Computed values

With DFT (PBEsol), we obtain for MgP2 in Cmce, no. 64 a computed smallest direct gap of 0.665 eV.
With r2SCAN+rVV10, we obtain for SrZrN2 in R-3m, no. 166 a computed smallest direct gap of 1.091 eV.
With r2SCAN+D3(BJ)-ATM, we obtain for Zr2Pt2GaBi in I-42d, no. 122 (ε_biax = -1% in the (110) plane) a computed smallest direct gap of 1.036 eV.
Calculations on BeCdHg4Zn2Te8 in Cm, no. 8 (external pressure of 2 GPa) with r2SCAN0 yield a computed smallest direct gap of 1.696 eV.
Calculations on Cd2Hg2Te3S in P1, no. 1 ([001] axis strained uniaxially by -3%) with r2SCAN+D3(BJ) yield a computed smallest direct gap of 0.258 eV.
Calculations on C3Se8 in P-1 (at 1.5 GPa) with HSE06+D3(BJ) yield a computed smallest direct gap of 1.975 eV.
With r2SCAN meta-GGA, we obtain for Ge4SOTe2 in Fmm2 a computed smallest direct gap of 0.552 eV.
Calculations on PbMg2SeTe2 in P3m1 with DFT (PBEsol) yield a computed smallest direct gap of 1.579 eV.
With HSE06 hybrid DFT, we obtain for Sr3Ga3Ge2TaO14 in P321, no. 150 (+3% (0001) biaxial strain, out-of-plane dimension fixed) a computed smallest direct gap of 5.149 eV and a mean in-plane stress, positive in tension of 5.656 GPa.
With DD-RSH-CAM, we obtain for C4H3P3 in Pc, no. 7 a computed smallest direct gap of 3.792 eV.
With HSE06+D3(BJ), we obtain for BiAt3 in R-3, no. 148 a computed smallest direct gap of 2.398 eV and a hole mass (harmonic mean over directions) of 0.674 m_e.
Calculations on Ge2H6O2S in Cmcm, no. 63 ([010] axis strained by -2.25%, remaining dimensions unchanged) with DD-r2SCANH yield a computed smallest direct gap of 5.916 eV.
Calculations on CTe2 in Pbcn, no. 60 (external pressure of 0.5 GPa) with r2SCAN+D3(BJ) yield a computed smallest direct gap of 0.887 eV.
With DFT (PBEsol), we obtain for 15R-SiC ([1-100] axis strained uniaxially by +1.6%) a computed smallest direct gap of 3.079 eV. Experiment gives unstrained SiC (3C, F-43m) a smallest direct gap of 6.0 eV (298 K).
With rVV10, we obtain for C6H6Se4 in P2_1, no. 4 (external pressure of 0.5 GPa) a computed smallest direct gap of 0.672 eV.
With HSE06 hybrid DFT, we obtain for Pb2HfTiO6 in P4/mmm, no. 123 a computed smallest direct gap of 2.852 eV and a median energy of the optical transitions of 7.188 eV.
With LC-ωPBE, we obtain for CdMgSeTe in Pmn2_1, no. 31 (using the HgMgSeTe cell parameters) a computed smallest direct gap of 6.652 eV.
With HSE12, we obtain for C14H8S2 in P2_1/c, no. 14 a computed smallest direct gap of 3.648 eV. As measured, it has an optical gap of 3.25 eV (powder, absorption edge in diffuse reflectance).
Calculations on Cu2SiS2Te in Imm2, no. 44 with PBE0 yield a computed smallest direct gap of 2.620 eV.
With HSE06 hybrid DFT, we obtain for Cd6S2SeTe3 in Cm (-2% biaxial strain in the (001) plane) a computed smallest direct gap of 1.206 eV.
Calculations on CaInCuS3 in Cmcm, no. 63 with BEEF-vdW yield a computed smallest direct gap of 0.723 eV.
With HSE06+D3, we obtain for cyclohexasulfur (S) (-2.25% (11-20) biaxial strain, out-of-plane dimension fixed) a computed smallest direct gap of 3.430 eV and a median energy of the optical transitions of 8.377 eV.
Calculations on BaSrHf2O6 in R3m, no. 160 with HSE06 hybrid DFT yield a computed smallest direct gap of 5.232 eV.
With LAK, we obtain for gahnite (ZnAl2O4) ([110] axis strained by +1%, remaining dimensions unchanged) a computed smallest direct gap of 4.891 eV.